PBEsol predicts that FeCo2Pt [P4/mmm] has an isotropic aggregate V_P of 5.410 km s⁻¹, a shear sound speed (polycrystalline) of 2.957 km s⁻¹ and a Debye temperature from elastic constants of 429.4 K.
PBEsol gives GeSe2 (germanium diselenide) [#20] (remark: doubtful) a ⟨ε_∞⟩ of 8.841 and a direction-averaged n(0) of 2.973. When GeSe2 (phase not stated) is measured, the refractive index is 2.83 (at 589 nm, middle principal value).
PBEsol gives YLaO3 [R32] (remark: without LO-TO splitting) a highest phonon wavenumber at q = 0 (without LO–TO splitting) of 541 cm^-1.
r2SCAN predicts that BaSiF6 (barium fluorosilicate) [#225] has an average volume per atom of 19.6 Å^3/atom. Measurements on BaSiF6 (R-3m) find a volume of 13.08 Å³/atom (diffraction).